Yb2PdPtSb2 in P-4m2, 1 + 1 superlattice | LAK | density of states within about 0.4 eV of the Fermi energy 0.624 states/eV per atom
LaAg2Pb2 in I4/mmm, No. 139 | SCAN | density of states within about 0.4 eV of the Fermi energy 0.302 states/eV per atom
Na2RhSbSe4 in P2_1/m, No. 11, 2 + 2 superlattice | DFT-PBEsol | cell volume per atom 22.9 A^3/atom
PbFCl-type NdSF | DFT-HSE06 | net magnetic moment μ 1.00 Bohr magnetons per atom
β-MoGe2 in I4/mmm | DFT-HSE06 | density of states within about 0.4 eV of the Fermi energy 0.106 states/eV per atom
Mo2B3 in Cmcm, No. 63 | DFT-HSE06 | cell volume per atom 9.2 A^3/atom
Ta2V2GeSi in P4mm | DFT-r2SCAN | density of states within about 0.4 eV of the Fermi energy 0.524 states/eV per atom
HfRh in Pm-3m, No. 221 | DFT-HSE06 | theoretical E_gap 0.00 eV [lab value: HfRh (phase not stated): band gap 0 eV (a metal, no gap)]
Sn2ZnCdTe4 in P3m1, No. 156, 1 + 1 superlattice | r2SCAN+rVV10 (remark: doubtful: the gap is so narrow that the bands may be inverted) | harmonic mean of the directional hole effective masses 0.309 m_e
rutile GeO2 | SevenNet-0 (machine-learned potential) | cell volume per atom 9.7 A^3/atom [lab value: volume 9.21 Å³/atom (diffraction)]
HfZrRh2Pd2Ag2 in Pmmm, No. 47, 1 + 1 superlattice | DFT-r2SCAN | density of states within about 0.4 eV of the Fermi energy 0.305 states/eV per atom
Ag4PtAu in P-3m1, No. 164, 2 + 2 superlattice | EAM (force field) | cell volume per atom 16.3 A^3/atom
Mo6RhGa in Pm-3 | PBEsol+DMFT | largest paramagnetic-state d-shell local moment at long times 0.126 Bohr magnetons | max. d-shell μ_inst 1.770 Bohr magnetons | quasiparticle mass renormalisation 1.120
Fe2GaGe in Fm-3m, No. 225 | DFT-r2SCAN | density of states within about 0.4 eV of the Fermi energy 0.985 states/eV per atom | spin polarization around the Fermi energy -58.96 % | largest on-site spin moment 1.845 Bohr magnetons
NbRuCoAl in F-43m, No. 216 | DFT-HSE06 (remark: doubtful: it includes the strain energy of another functional's geometry) | formation energy from the elements -0.69 eV per atom
Mg2TiGeO6 in C2/m, No. 12, 1 + 1 superlattice | rigid-ion Morse (force field) | cell volume per atom 9.7 A^3/atom
rock-salt HgS in Fm-3m | CHGNet 0.3.0 (machine-learned potential) | cell volume per atom 21.7 A^3/atom [lab value: HgS (F-43m): volume 25.05 Å³/atom (diffraction)]
CaBrCl in Cmmm, No. 65, 1 + 1 superlattice | DFT-PBEsol | crystal density 2.853 g/cm3 | mean nearest-neighbor separation 2.768 angstrom | cell length a 8.903 angstrom | lattice parameter b 9.619 angstrom | unit-cell parameter c 4.225 angstrom | mean Br–neighbor distance (3 nearest neighbors) 2.867 angstrom
CsRbCd2SbBi in Pma2, No. 28, 2 + 2 superlattice | OFR2 (remark: doubtful: the k-mesh, or the interpolation on it, may be too coarse) | density of states within about 0.4 eV of the Fermi energy 0.137 states/eV per atom
BiInAs2 in R3m, No. 160 | DFT-PBEsol | cell volume per atom 24.5 A^3/atom
PdNi2 in P-3m1 | DFT-r2SCAN | density of states within about 0.4 eV of the Fermi energy 1.219 states/eV per atom | spin polarization around the Fermi energy -75.45 % | largest on-site spin moment 0.861 Bohr magnetons
Hf3Zr3FeSe2 in P31m, 2 + 2 superlattice | DFT-HSE06 | density of states within about 0.4 eV of the Fermi energy 0.417 states/eV per atom
MoPt2-type VPt2 in Immm, No. 71 | vdW-DF3-opt2 | formation energy from the elements -0.56 eV per atom [lab value: formation enthalpy -111.6 kJ/mol (direct synthesis calorimetry at 1473 K)]
Co2PtAl3 in P4/mmm | PBEsol+DMFT | largest paramagnetic-state d-shell local moment at long times 0.129 Bohr magnetons | max. d-shell μ_inst 1.317 Bohr magnetons | quasiparticle mass renormalisation 1.266
Co2Ni2In2BiSb in Pm, No. 6, 1 + 1 superlattice | PET-OMat-S (machine-learned potential) | formation energy from the elements 0.02 eV per atom
CdTiAl2 in P4/mmm, No. 123 | DFT-HSE06 | θD from elastic constants 466.9 K
Pd3S in Cmcm, No. 63 | DFT (LDA) (remark: doubtful: it includes the strain energy of another functional's geometry) | formation energy from the elements -0.27 eV per atom
Pt6AgAu in P4/mmm, No. 123, 1 + 1 superlattice | MACE-MPA-0 (machine-learned potential) | cell volume per atom 16.0 A^3/atom
GdH3 in P63/mmc | LDA+U+SOC | density of states within about 0.4 eV of the Fermi energy 0.039 states/eV per atom | largest on-site spin moment 6.825 Bohr magnetons | maximum absolute m_orb over all atomic sites 0.010 Bohr magnetons
MgCdY6Al4 in P4/mmm, No. 123, 1 + 1 superlattice | r2SCAN+SOC | formation energy from the elements -0.41 eV per atom
CdHgC2N4 in P-3m1, 3 + 3 superlattice | DFT-HSE06 | harmonic mean of the directional hole effective masses 1.492 m_e
Fe6AlGa in Pmmm, 3 + 3 superlattice | DFT-HSE06 (remark: doubtful: the cells may be in different spin or electronic states, so their differences needn't come from the stated change) | density of states within about 0.4 eV of the Fermi energy 0.389 states/eV per atom | spin polarization around the Fermi energy -38.80 % | largest on-site spin moment 3.038 Bohr magnetons